Crystal & Symmetry & Case & experimental value & Method & Remark & Result \\
\hline
Cu4 La3 S4 Te4 Y1 & No. 1 & - & - & DFT (PBEsol) & - & longitudinal wave speed c_L in a polycrystal 4.273 km s⁻¹; aggregate shear-wave velocity V_S 2.373 km s⁻¹; Debye temperature derived from elastic moduli 280.2 K \\
Sc3Pt2Ag3 & P31m & neutral Ag vacancy, 24-atom cell, from the pure elements & - & DFT (r2SCAN) & - & defect formation energy 1.21 eV \\
ordered Sn0.1Ge0.9 & No. 44 & - & - & DFT (PBEsol) & doubtful: it relaxed to a cell whose proportions differ from the given one's by over 8% & density of electronic states g(E) within roughly 0.4 eV on either side of the Fermi level 0.055 states/eV per atom \\
tungstenite (WS2) & No. 194 & Co-on-W substitution (Co_W), site fraction 1/8 & - & r2SCAN+D3(BJ) & - & maximum atom-resolved spin moment 1.974 μB \\
Cd3 S3 Te1 Zn1 & No. 156 & - & - & Stillinger-Weber (force field) & - & minimum optical phonon frequency ω_min at the Γ point (imaginary modes negative) 47.68 cm^-1 \\
Au5Ag2Al & Pbam & (100) surface, 8.4 Å film & - & DFT (PBEsol) & - & density of electronic states g(E) within roughly 0.2 eV on either side of the Fermi level 0.347 states/eV per atom \\
Cr1 Mo1 W1 & No. 156 & neutral vacant W site (Va_W) (14-fold site), calculated in a cell of 36 atoms & - & HLE17 & - & density of electronic states g(E) within roughly 0.4 eV on either side of the Fermi level 0.814 states/eV per atom \\
Al1 Co1 La1 & No. 57 & Rh-on-Co substitution (Rh_Co), site fraction 1/8 & - & DFT (r2SCAN) & - & density of electronic states g(E) within roughly 0.4 eV on either side of the Fermi level 0.685 states/eV per atom \\
Ag2 As1 S4 Zn1 & No. 82 & Se-on-As substitution (Se_As), site fraction 1/4 & - & MACE-MPA-0 (machine-learned potential) & - & substitution energy E_sub 1.22 eV \\
Cd3HgTe4 & I-42m & Sb substituting for Cd (site 2 of 2), 1 in 15 & - & DFT (PBEsol) & doubtful & substitution energy E_sub 2.06 eV \\
SnNb2O6 & C2/c & (001) surface, 8.3 Å film & - & DFT (PBEsol) & - & γ_surf 0.73 J m-2 \\
C1 Mg1 Ti2 & No. 166 & - & - & r2SCAN+D3(BJ) & - & density of electronic states g(E) within roughly 0.4 eV on either side of the Fermi level 0.524 states/eV per atom \\
Ga2Ge2O7 & C2/c & - & - & DFT (r2SCAN) & - & mass density 4.954 g/cm3; average nearest-neighbor distance 1.759 Å; a 7.223 Å; lattice constant b 8.015 Å; lattice parameter c 9.868 Å; conventional unit-cell parameter β 111.4 degrees \\
ScAlSe2Te & Imm2 & - & - & DFT (PBEsol) & - & compression modulus 48 GPa \\
Al1 As3 Ga1 In1 & No. 5 & neutral antisite In on the Ga sublattice (In_Ga) (site 1 of 2), 36 atoms per supercell, pure elements as reference & - & SCAN+rVV10 & doubtful: it includes the strain energy of another functional's geometry & defect formation energy 0.13 eV \\
Al4 Co1 Ni2 Pt1 & No. 139 & Sn-on-Al substitution (Sn_Al), site fraction 1/16 & - & HISS & - & density of electronic states g(E) within roughly 0.4 eV on either side of the Fermi level 0.152 states/eV per atom; spin polarization near E_F 20.89 %; net magnetic moment of the simulation cell (spin only) 8.628 μB; maximum atom-resolved spin moment 1.692 μB \\
HfTi2Al2 & P4/mbm & - & - & DFT (PBEsol) & - & elastic constant C33 184.9 GPa; elastic constant C44 101.3 GPa; Poisson's ratio (Voigt–Reuss–Hill average) 0.217; longitudinal wave speed c_L in a polycrystal 6.063 km s⁻¹; aggregate shear-wave velocity V_S 3.644 km s⁻¹; Debye temperature derived from elastic moduli 464.6 K \\
Y5CuGa4 & P4/mmm & (101) surface, 13.7 Å film & - & DFT (r2SCAN) & - & average nearest-neighbor distance 2.927 Å; film thickness measured between the outermost atomic centers 12.80 Å; smallest interatomic separation 2.649 Å \\
ordered Si0.5Ge0.5 & No. 91 & (0 0 1) surface, 9.7 Å layer with hydrogen surface passivation & - & DFT (PBEsol) & - & E_vac − E_VBM 4.87 eV \\
Hf1 Se8 Ti1 V2 & No. 12 & - & - & rVV10 & - & average volume per atom 22.6 Å^3/atom \\
Al3 Fe4 V1 & No. 123 & neutral vacant Al site (Va_Al) (site 1 of 2), calculated in a cell of 32 atoms & - & DFT (PBEsol) & - & density of electronic states g(E) within roughly 0.4 eV on either side of the Fermi level 0.766 states/eV per atom; spin polarization near E_F -46.22 %; net magnetic moment of the simulation cell (spin only) 9.333 μB; maximum atom-resolved spin moment 1.254 μB \\
Mg3TiRh4 & R-3m & neutral Rh-on-Ti antisite, 32-atom cell & - & BLYP & - & density of electronic states g(E) within roughly 0.4 eV on either side of the Fermi level 0.562 states/eV per atom \\
chalcopyrite CuGaS2 & - & - & band gap = 2.4 eV (chalcopyrite) & AK13 & - & calculated max. energy gap near E_F 1.691 eV; calculated energy gap between occupied and unoccupied states 1.691 eV \\
Fe2 Ni5 & No. 166 & (11-20) surface, slab thickness = 6.1 Å & - & DFT (PBEsol) & - & density of electronic states g(E) within roughly 0.2 eV on either side of the Fermi level 1.295 states/eV per atom; spin polarization near E_F -76.48 %; maximum atom-resolved spin moment 2.986 μB \\
high-temperature BaSiO3 & - & (0 0 1) surface, slab thickness = 6.2 Å & - & hybrid DFT (HSE06) & - & γ_surf 0.43 J m-2 \\
Fe1 Ni3 Pt1 & No. 8 & - & - & PBEsol+DMFT & - & largest lasting magnetic moment of any d shell in the paramagnetic regime 2.375 μB; largest equal-time local magnetic moment of any d shell 2.680 μB \\
Ir5Rh4 & Immm & (001) surface, 22.8 Å film & - & rev-vdW-DF2 & - & density of electronic states g(E) within roughly 0.2 eV on either side of the Fermi level 1.139 states/eV per atom \\
O3 Si1 Zn1 & No. 72 & Sn-on-Si substitution (Sn_Si), site fraction 1/12 & - & MACE-MPA-0 (machine-learned potential) & - & substitution energy E_sub 4.71 eV \\
Co4 Fe1 Ga3 & No. 166 & - & - & PBEsol+DMFT & - & largest lasting magnetic moment of any d shell in the paramagnetic regime 2.559 μB; largest equal-time local magnetic moment of any d shell 2.765 μB \\
Fe1 P1 Ti1 & No. 189 & (10-10) surface, slab thickness = 10.2 Å & - & DFT (r2SCAN) & doubtful: the reference from which the result counts may be unsound & γ_surf 2.13 J m-2 \\
RhSbSe4 & - & sheet & - & WC & - & electron affinity 4.83 eV \\
Al2Se3 & - & (110) film, about 7 Å thick & - & DFT-LDA & - & calculated minimum vertical band gap 2.165 eV \\